compound	space group	system	theory	remark	result	experiment
Ti3C	Immm	-	MS1	-	mean atomic volume 14.7 Å^3/atom	-
ordered In0.25Ga0.75Sb0.5As0.5	R3m	-	DFT-LDA	-	mean atomic volume 26.4 Å^3/atom	-
HfMoSi2C4	P3m1	+2% (0001) biaxial strain	r²SCAN	-	(0001) out-of-plane strain -1.094 %	-
4H-tin disulfide	P63mc	at 6 GPa	DD-RSH-CAM	-	calculated bandgap 1.76 eV	SnS2 (4-layer polytype, P63mc) at ambient pressure: band gap = 2.22 eV (optical absorption)
ordered In0.25Ga0.75SbSe	Cm	-	HSE06+D3(BJ)	-	mean atomic volume 28.5 Å^3/atom	-
Li6YLuBi4	C2/m	-	BLYP	-	heat of formation -0.68 eV atom⁻¹	-
AuSn2Sb	R-3m	-	GGA-PBEsol	-	density of states within about 0.2 eV of the Fermi energy 0.473 states/eV per atom; mean Fermi speed 9.253 10⁵ m/s	-
TiCr2SiC4	P3m1	-	GGA-PBEsol	-	mean atomic volume 10.7 Å^3/atom	-
Ti2GaN	R-3m	at 10 GPa	GGA-PBEsol	-	minimum optical phonon frequency ω_min at the Γ point (imaginary modes negative) 147.8 1/cm	-
CuGaW2O6	R3	+1.6% biaxial strain parallel to (0001), zero out-of-plane strain	GGA-PBEsol	-	minimum optical phonon frequency ω_min at the Γ point (imaginary modes negative) -192.9 1/cm	-
KBa2ReO6	Fm-3m	-	DSH	-	calculated minimum direct band gap 4.218 eV	-
CsBaF3	R3c	-	PBE0+SOC	-	minimum optical phonon frequency ω_min at the Γ point (imaginary modes negative) 46.42 1/cm	-
strontium hexafluoroplumbate	R-3m	-	GGA-PBEsol	doubtful: the cell is unstable against strain in DFT	elastic modulus C11 59.28 GPa; elastic modulus C12 72.26 GPa; elastic modulus C13 36.23 GPa; elastic modulus C33 129.5 GPa; elastic modulus C44 7.55 GPa	-
Rb2LiInBr2Cl4	P-1	-	GGA-PBEsol	-	mean atomic volume 28.4 Å^3/atom	-
B2 rhodium aluminide	Pm-3m	-3% (110) biaxial strain	HSE	-	density of states within about 0.2 eV of the Fermi energy 0.171 states/eV per atom; mean Fermi speed 7.836 10⁵ m/s; strain energy 34.47 meV per atom; avg. in-plane stress (+ = tension) -15.12 GPa	-
NaBeP	P63/mmc	-	SCAN	-	mean atomic volume 16.9 Å^3/atom	-
ordered AlAs0.5Sb0.5	I-42d	-	GGA-PBEsol	-	hole eff. mass (directional harmonic avg.) 0.232 m_e; arithmetic mean of the Voigt and Reuss shear moduli 33.62 GPa; polycrystalline Young's modulus (Hill) 85.44 GPa; elastic modulus C11 93.04 GPa; elastic modulus C12 46.60 GPa; elastic modulus C13 46.94 GPa	-
KMgCuS2	P2/c	at 1.5 GPa	HSE	-	mean atomic volume 22.8 Å^3/atom	-
barium hexafluoroplumbate	R-3	-	GGA-PBEsol	without LO-TO splitting	highest phonon wavenumber at q = 0 (without LO–TO splitting) 497 1/cm	-
ordered Hf0.5Zr0.5Ni2Cu3	Immm	-	vdW-DF2	-	density of states within about 0.4 eV of the Fermi energy 0.657 states/eV per atom; energy of mixing ΔE_mix (reference states: ZrNi2Cu3 and HfNi2Cu3, both in space group P6/mmm) 0.137 meV per atom	-
LaScCu2O4	P-3m1	-	HSE	-	heat of formation -2.39 eV atom⁻¹	-
ZrMoGe2Sb2	P4mm	-	optB86b-vdW	-	heat of formation -0.33 eV atom⁻¹	-
LaScPS	R3m	-	GGA-PBEsol	without LO-TO splitting	highest phonon wavenumber at q = 0 (without LO–TO splitting) 319 1/cm	-
1T-VS2	P-3m1	-1.2% uniaxial strain along [11-20]	rVV10	-	density of states within about 0.2 eV of the Fermi energy 0.601 states/eV per atom; mean Fermi speed 3.113 10⁵ m/s; spin polarization near E_F 4.24 %; maximum site-projected spin moment 0.499 μB; strain energy 1.135 meV per atom; uniaxial stress σ (positive in tension) -1.637 GPa	-
ScAuO2	P63/mmc	-1% (0001) biaxial strain	LAK	-	hole eff. mass (directional harmonic avg.) 0.598 m_e	-
trimanganese silicide	P4/mmm	-	GGA-PBEsol	doubtful: the cells may differ in a second way, such as a distortion that only some of them made, so their differences needn't come from the stated change	max. Γ phonon freq. (computed cell) 396.5 1/cm	-
hafnium disulfide	R-3m	under uniaxial strain of -1% in the [0001] direction	SevenNet-l3i5+D3(BJ) (machine-learned potential)	-	strain energy 0.366 meV per atom; uniaxial stress σ (positive in tension) -0.534 GPa	-
Nb2W5	R-3m	+1% (0001) biaxial strain	rev-vdW-DF2	-	mean atomic volume 16.6 Å^3/atom	-
BaCdOSe	P63mc	-0.75% (0001) biaxial strain	r2SCAN+D4	-	strain energy 0.849 meV per atom; avg. in-plane stress (+ = tension) -0.722 GPa	-
Al3P2Sb	I-4m2	under uniaxial strain of -1% in the [001] direction	GGA-PBEsol	-	strain energy 0.492 meV per atom; uniaxial stress σ (positive in tension) -0.656 GPa	-
SrLaIr	P3m1	-	r²SCAN	-	minimum optical phonon frequency ω_min at the Γ point (imaginary modes negative) 78.73 1/cm; phonon-limited basal-plane resistivity at 300 K 44.59 μΩ·cm; phonon-limited resistivity along the c axis at 300 K 41.49 μΩ·cm; electron-phonon coupling constant λ 0.223; electron mean free path at 300 K 9.194 nm	-
ordered In0.5Al0.5P	I-42d	-	GGA-PBEsol	-	mean high-frequency relative permittivity 9.515; n_∞ (orientational average) 3.085	In0.5Al0.5P (alloy, F-43m): refractive index = 2.9251 (film, at 1735.21 nm, spectroscopic ellipsometry at 1.735 µm)